crystal	space group	case	theory	remark	calculated direct band gap [eV]	lab value
monoclinic SnSi11	Cm, monoclinic	-1.5% uniaxial strain along [001]	DFT (LDA)	-	0.458	-
rhombohedral CdZrN2	R-3m, rhombohedral	on the lattice of SrZrN2	DFT-PBE	-	0.694	-
rhombohedral Sb2Se2Te	R-3m, rhombohedral	-2% biaxial strain in the (0001) plane	r2SCAN+rVV10	-	0.633	-
monoclinic Cd3AlGaSnO8	Cm, monoclinic	-1% biaxial strain in the (010) plane	HSE06@PBE	-	2.203	-
tetragonal stannic sulfide	I-42d, tetragonal	+2.4% biaxial strain in the (001) plane, other dimensions held	DFT-PBE	-	1.920	unstrained SnS2 (CdI2 type, P-3m1): smallest direct gap 2.88 eV (single crystal, forbidden direct transitions, optical absorption)
gamma-copper monoiodide	F-43m, cubic	-1.5% biaxial strain in the (111) plane	PBE0	-	2.920	unstrained CuI (sphalerite, F-43m): band gap 3.06 eV (298 K)
rhombohedral Li2TaSbO6	R3, rhombohedral	-	TPSS	-	3.515	-
orthorhombic In2TaVO8	Amm2, orthorhombic	-	DFT-PBE	-	3.241	-
monoclinic SnGeSi4N8	Pm, monoclinic	+2.4% biaxial strain in the (001) plane, other dimensions held	GFN1-xTB (tight binding)	-	1.741	-
GeF2	P212121	-	HSE06@PBE	-	5.526	-
tetragonal Pb2HfTiO6	P4/mmm, tetragonal	-	PBE0	-	3.558	-
trigonal MoSTe	P-3m1, trigonal	-	PBE+D3(BJ)	doubtful: the gap is so narrow that the bands may be crossed or inverted	1.328	-
CuSbOSe	R3m	-	DFT-PBE	-	1.030	-
tetragonal KLaTi2O6	P4/mmm, tetragonal	-	WC	-	2.048	-
Ga3AlN4	C2/m	-	DFT-PBE	-	1.351	Ga3AlN4 (alloy, P63mc): band gap 3.95 eV (film, 106 nm, 300 K, spectroscopic ellipsometry)
Y6ScInN8	P2/m	+0.5% biaxial strain in the (001) plane	PBE+rVV10L	-	0.482	-
cubic Ca3GeO	Pm-3m, cubic	on the lattice of Ca3PbO	DFT-r2SCAN	-	0.349	Ca3GeO (Imma): optical gap 0.8 eV (from a Tauc plot for a direct gap, at room temperature, by diffuse reflectance, on a pressed powder)
Hf2SnGeO8	Cmmm	-	HSE06@PBE	-	3.799	-
trigonal lanthanum yttriate	P3m1, trigonal	-	DFT-HSE06	-	6.001	-
HfTi2O6	C222	-	PBEsol0	-	6.154	-
trigonal Zn4SSe2Te	P3m1, trigonal	+2.4% biaxial strain in the (0001) plane, other dimensions held	HSE06@PBE	-	1.159	-
trigonal In2Ga2SSe3	P3m1, trigonal	+2.4% biaxial strain in the (0001) plane, other dimensions held	HSE06@PBE	-	0.810	-
orthorhombic AlBP2	Pmm2, orthorhombic	-	HSE06@PBE	-	1.420	-
high quartz (silicon(IV) oxide)	-	-1% biaxial strain in the (10-10) plane	DFT (LDA)	-	5.844	unstrained SiO2 (P42/mnm): optical gap 8.75 eV (single crystal, 290 K, optical absorption threshold)